DFT results

Within r²SCAN, the (10-10) surface of Tc2Os3C in P63/mmc is found to have a specific surface energy of 2.61 J m-2.
Be5 S1 Se4 in P3m1 was studied in r2SCAN+rVV10, where its modulus of elasticity in shear equals 59 GPa and its Young's modulus equals 144 GPa.
In experiments on Fe3N (P6322), the bulk modulus is 154 GPa (powder, synchrotron X-ray diffraction in a diamond anvil cell). Fe3N in I41/amd was studied in r²SCAN, where its compression modulus equals 119 GPa.
Within r²SCAN, Ga1 Na1 Te2 in Pna21 is found to have a crystallographic density D_x of 4.21 g/cm^3, an E_hull (compound itself excluded from the hull) of 16 meV atom⁻¹ and an atomisation energy per atom of 2.82 eV atom⁻¹.
Within r²SCAN, Be7 Mg1 O8 in P3m1 is found to have a compression modulus of 205 GPa.
magnesia (MgO) was studied in a fit to the RPA's screening (on r2SCAN's bands), where its range-separation parameter μ equals 1.45 Å⁻¹.
the (100) O6 Sc10 Se9 surface in C2/m was studied in r2SCAN+rVV10, where its specific surface energy equals 0.92 J m-2.
the (123) Ga2 P4 Sn1 Zn1 surface in I-4 was studied in r²SCAN (remark: may be polar), where its specific surface energy equals 1.03 J m-2.